First-principles data

We ran PET-OMat-S (machine-learned potential) on Ta2TiWC2N2 in P3m1 (1 + 1 superlattice) and found that its K_0 is 290 GPa.
We ran PBE+D3(BJ) on a sheet of NiClBr (two layers, turned 180°, Cl over Ni) (remark: doubtful) and found that its E_vac − E_CBM is 4.99 eV.
When wurtzite GaN in P63mc is calculated with GGA-PBE, the V/N is 11.8 A^3/atom. When GaN (P63mc) is measured, the volume is 11.52 Å³/atom (diffraction).
We ran LDA on a sheet of Sb2Se3 and found that its theoretical band gap is 0.51 eV.
We ran HSE06@PBE on ordered W0.5Mo0.5Se0.5S0.5Te in P3m1, trigonal (2 + 2 superlattice) and found that its theoretical band gap is 0.74 eV.
When a sheet of Cd2PCl (two layers, parallel, Cd over a hollow) is calculated with HSE, the theoretical band gap is 0.27 eV.
When the Ag-Cu-Pd-Sn compound AgCuPdSn in Pm, monoclinic is calculated with GGA-PBEsol, the electronic DOS in a window of about ±0.4 eV centered on the Fermi energy is 0.338 states/eV per atom.
When the Sr-Na-In-Hg compound SrNaInHg in P4/mmm, tetragonal (2 + 2 superlattice) is calculated with GGA-PBE, the V/N is 30.1 A^3/atom.
When ordered K0.5Na0.5LiTe in Pccm, orthorhombic (2 + 2 superlattice) is calculated with MACE-MPA-0+D3(BJ) (machine-learned potential), the K_0 is 27 GPa.
We ran GW (G₀W₀@PBE) on half-Heusler NiTiGe in F-43m, cubic and found that its theoretical band gap is 0.98 eV.
We ran PW91 on wurtzite AlP in P63mc and found that its effective mass of electrons is 0.32 m_e.
We ran GGA-PBEsol on ordered CaTe0.5Se0.5 in P4/nmm, tetragonal (2 + 2 superlattice) and found that its V/N is 28.4 A^3/atom.
We ran r²SCAN on ordered TiMo0.5W0.5C in P3m1, trigonal (2 + 2 superlattice) (remark: doubtful: it includes the strain energy of another functional's geometry) and found that its formation energy is -0.54 eV per atom.
When a freestanding sheet of Sb2SeTe2 (two layers, turned 180°, Te over Sb) is calculated with PBE+D3 (remark: doubtful), the E_vac − E_VBM is 5.27 eV.
When the W-Re compound W2Re in Fmmm, orthorhombic is calculated with r²SCAN, the electronic DOS in a window of about ±0.4 eV centered on the Fermi energy is 0.698 states/eV per atom.
When a freestanding sheet of gallium(II) selenide (two layers, parallel, Se over Se) is calculated with HSE, the E_vac − E_CBM is 3.40 eV.
When L10 PtFe in P4/mmm is calculated with GGA-PBE, the theoretical density is 14.89 g/cm^3, the average nearest-neighbor distance ⟨d_NN⟩ is 2.695 Å, the lattice constant a is 2.726 Å, the cell length c is 3.767 Å and the mean separation ⟨d⟩ between platinum and its 12 closest neighbors is 2.705 Å. In experiments on it, a = 2.719, c = 3.722 Å (ordered FePt, small tetragonal cell). In experiments on PtFe (tetraferroplatinum, P4/mmm), the density is 15.07 g/cm³.
When Pt2NiPdGe4 in Pm (1 + 1 superlattice) is calculated with PET-OMat-S (machine-learned potential), the VRH shear modulus G is 45.68 GPa, the VRH Young's modulus is 122.8 GPa, the highest Γ-point phonon frequency of the simulation cell is 246.8 cm⁻¹, the Voigt-Reuss-Hill Poisson ratio ν_VRH is 0.344, the v_L (polycrystal) is 4.186 km s⁻¹ and the transverse sound velocity v_t of the polycrystalline aggregate is 2.043 km s⁻¹.
When Si6GeCSn4 in Pm, monoclinic (1 + 1 superlattice) is calculated with WC, the electronic DOS in a window of about ±0.4 eV centered on the Fermi energy is 0.205 states/eV per atom.
We ran r²SCAN on In2Al2P2BiSb in Pc, monoclinic (2 + 2 superlattice) and found that its electronic DOS in a window of about ±0.4 eV centered on the Fermi energy is 0.168 states/eV per atom.
When a freestanding sheet of gallium(II) telluride (two layers, parallel, Te over Te) is calculated with HSEsol, the E_vac − E_VBM is 5.49 eV.
When a freestanding sheet of indium monosulfide (two layers, parallel, S over a hollow) is calculated with PBE+D3(BJ), the E_vac − E_CBM is 4.70 eV.
We ran SevenNet-0 (machine-learned potential) on TaSbNb2C2S2 in Pmn21, orthorhombic (2 + 2 superlattice) and found that its V/N is 15.0 A^3/atom.
We ran GGA-PBEsol on ordered Hf0.5Zr0.5Ge0.5Si0.5S in Pmm2, orthorhombic (1 + 1 superlattice) and found that its theoretical density is 7.205 g/cm^3, its average nearest-neighbor distance ⟨d_NN⟩ is 2.605 Å, its lattice constant a is 3.551 Å, its lattice parameter b is 3.552 Å, its cell length c is 7.941 Å and its mean separation ⟨d⟩ between zirconium and its 9 closest neighbors is 2.738 Å.